Simulation summary

Formula & Case & Method & Mean atomic volume [Å^3/atom] & expt. \\
\hline
gamma-phosphorus(V) nitride & +2.4% biaxial strain in the (001) plane & PBEsol+D3(BJ) & 9 & unstrained P3N5 (Imm2): volume = 9.25 Å³/atom (diffraction) \\